FeGeN2 in P63/mmc
functional: DFT-LDA
average DOS within approximately ±0.2 eV of the Fermi level: 0.491 states/eV per atom
near-E_F spin polarization: -15.21 %
maximum spin magnetic moment on a single atom: 1.453 Bohr magnetons

ZrPtS3Te in P3m1
functional: vdW-DF2
calculated band-gap energy: 0.0 eV

HfMoCo4 in F-43m
functional: optB88-vdW
mean atomic volume: 13 Å3/atom

CuZn3Te4 in P-43m
functional: GGA-PBEsol
lowest zone-center optical phonon frequency (negative if imaginary): 55.04 cm-1

Ag2CuSnS4 in I-4
functional: r²SCAN
E_form: -0.3 eV per atom

BaScAuTe3 in P2_1/m
functional: GGA-PBEsol
remark: doubtful
unit-cell parameter c: 10.04 Å

inverse perovskite Sc3InN
functional: HSE
mean atomic volume: 18 Å3/atom
experiment: volume = 17.60 Å³/atom (diffraction)

NaC2Se2 in C2/m
functional: GGA-PBEsol
hole effective mass m_h* harmonically averaged over directions: 0.341 m₀